Compound & Symmetry & Case & Theory & Calculated smallest valence-to-conduction band gap at the same k-point [eV] & experimental value \\
\hline
ordered ZnS$_{0.5}$Se$_{0.5}$ & P3m1 & - & HSE06@PBE & 2.407 & - \\
KLiH2O2 & Pm & -3% biaxial strain in the (100) plane, other dimensions held & PBE+D3 & 3.107 & - \\
ordered Sn$_{0.5}$Ge$_{0.5}$O$_2$ & Cmmm & - & LDA (VWN) & 0.514 & - \\
half-Heusler TiNiGe & - & - & PBE & 1.359 & - \\
ordered W$_{0.5}$Mo$_{0.5}$S$_2$ & P$\bar{3}$m1 & +0.5% biaxial strain in the (0001) plane & r2SCAN+D3(BJ)+SOC & 1.321 & unstrained W0.5Mo0.5S2 (alloy, P63/mmc): smallest direct gap = 1.92 eV (80 K, reflectance) \\
InAl$_2$PAs$_2$ & Imm2 & - & PBE+D3(BJ) & 1.529 & - \\
YInN2 & P4/nmm & -1.6% uniaxial strain along [110] & PBE & 0.749 & - \\
YScAlN$_3$ & P3m1 & - & GW (G0W0@PBE) & 2.242 & - \\
B$_2$NP & P3m1 & +1% uniaxial strain along [1-100], other dimensions held & B3PW91 & 2.313 & - \\
Mg$_3$GeO$_4$ & Cm & - & HSE06@PBE & 3.723 & - \\
MgZn5O6 & Cm & +0.8% biaxial strain in the (001) plane & PBE & 1.061 & - \\
orthorhombic ZnSiN2 & Pna21 & - & PBE0@PBE & 5.907 & - \\